Computed values

With PET-MAD-S 1.6 (machine-learned potential), we obtain for Ta3NbC2 (P3m1) a bulk modulus K of 240 GPa.
Experiment gives RbCl (Fm-3m) a bulk modulus of 16 GPa (polycrystal, 298 K). With GGA-PBE, we obtain for rocksalt rubidium chloride (Fm-3m) a bulk modulus K of 14 GPa.
With PET-OMAD-S (machine-learned potential), we obtain for K1 S2 Y1 (R-3m) a bulk modulus K of 44 GPa.
Experimentally, SnO2 (P42/mnm) has a bulk modulus of 200 GPa (cassiterite, isothermal). Calculations on rutile tin dioxide with GGA-PBEsol yield a bulk modulus K of 190 GPa.
With GGA-PBEsol, we obtain for Ag1 In2 Li1 Te4 (I-4) a bulk modulus K of 33 GPa.
With r²SCAN, we obtain for WMoB (P3m1) a bulk modulus K of 284 GPa.
Experiment gives CsF (Fm-3m) a bulk modulus of 25 GPa. With GGA-PBE, we obtain for rocksalt cesium fluoride (Fm-3m) a bulk modulus K of 21 GPa.
In the lab, unstrained AlAs (zincblende, F-43m) shows a bulk modulus of 77 GPa. Calculations on cubic aluminum arsenide (+1.5% uniaxial strain along [001]) with GGA-PBEsol yield a bulk modulus K of 71 GPa.
Experimentally, CdSe (wurtzite, P63mc) has a bulk modulus of 53 GPa. Calculations on zincblende cadmium selenide (F-43m) with GGA-PBEsol yield a bulk modulus K of 52 GPa.
Calculations on Al1 B1 P2 (R3m) (+0.8% uniaxial strain along [0001]) with GGA-PBEsol yield a bulk modulus K of 106 GPa.
Experiment gives Bi (R-3m) a bulk modulus of 31.5 GPa (300 K). With GGA-PBEsol, we obtain for rhombohedral Bi (R-3m) a bulk modulus K of 39 GPa.
In the lab, CoAl (Pm-3m) shows a bulk modulus of 162 GPa. With GGA-PBE, we obtain for B2 cobalt aluminide a bulk modulus K of 180 GPa.
With GGA-PBEsol, we obtain for C3 Ge5 (P-43m) a bulk modulus K of 135 GPa.
Calculations on C2 Ga1 Sc2 (I4/mmm) with PET-OMAD-S (machine-learned potential) yield a bulk modulus K of 131 GPa.
Calculations on K2NaInF6 (Fm-3m) with GGA-PBEsol yield a bulk modulus K of 43 GPa.
With r²SCAN, we obtain for Al2 Cu1 Ni1 (P4/mmm) a bulk modulus K of 156 GPa.
With GGA-PBEsol, we obtain for Ta2Be (I4/mcm) a bulk modulus K of 197 GPa.
Calculations on TiWC (P3m1) with GGA-PBEsol yield a bulk modulus K of 257 GPa.
Calculations on Ag1 Cu1 In1 (F-43m) with GGA-PBEsol yield a bulk modulus K of 87 GPa.
With Stillinger-Weber (force field), we obtain for Cd2 Hg1 S1 Se2 (I-4m2) a bulk modulus K of 55 GPa.
As measured, Li2O (Fm-3m) has a bulk modulus of 90 GPa (anti-fluorite). With GGA-PBEsol, we obtain for Li2O (Fm-3m) a bulk modulus K of 84 GPa.
With SevenNet-0 (machine-learned potential), we obtain for V3 Zr1 (Fm-3m) a bulk modulus K of 135 GPa.
With PET-OMAD-S (machine-learned potential), we obtain for As2 Ca6 I3 P1 (C2/m) a bulk modulus K of 31 GPa.
Calculations on Ag1 Li2 Sn1 (F-43m) with PET-OMAD-S (machine-learned potential) yield a bulk modulus K of 52 GPa.
Calculations on antiperovskite Ti3InC with PET-OMAD-S (machine-learned potential) yield a bulk modulus K of 147 GPa.
With GGA-PBEsol, we obtain for Hg1 S2 Zn1 (R3m) a bulk modulus K of 67 GPa.
In the lab, SnS2 (berndtite, P-3m1) shows a bulk modulus of 29 GPa (single crystal, linear P-V fit to 5 GPa, static compression). With PBE+D3(BJ), we obtain for 2H-SnS2 (P-3m1) (+1.5% biaxial strain in the (0001) plane) a bulk modulus K of 33 GPa.
With PET-OMAD-S (machine-learned potential), we obtain for MgAgAs-type hafnium nickel tin a bulk modulus K of 123 GPa.
Experimentally, ZnO (P63mc) has a bulk modulus of 143.58 GPa (wurtzite, single crystal, 293 K, adiabatic, Hill average, ultrasonic pulse). Calculations on wurtzite zinc oxide (P63mc) with GGA-PBEsol yield a bulk modulus K of 147 GPa.
Calculations on Ge1 Ru4 Si3 (R3) with PET-OMAD-S (machine-learned potential) yield a bulk modulus K of 189 GPa.
With PET-OMat-S (machine-learned potential), we obtain for Ag3 Ni1 (P-6m2) a bulk modulus K of 106 GPa.
Calculations on In4 P3 Sb1 (P-43m) with LDA yield a bulk modulus K of 63 GPa.